First-principles data

Zn3Mg3S5Se (P3m1, no. 156) by PBEsol+U → calculated direct gap Eg,dir 2.080 eV
calomel (mercury monochloride) by DFT-LDA → mean atomic volume 25.0 A^3/atom; vs experiment: volume = 27.35 Å³/atom (diffraction)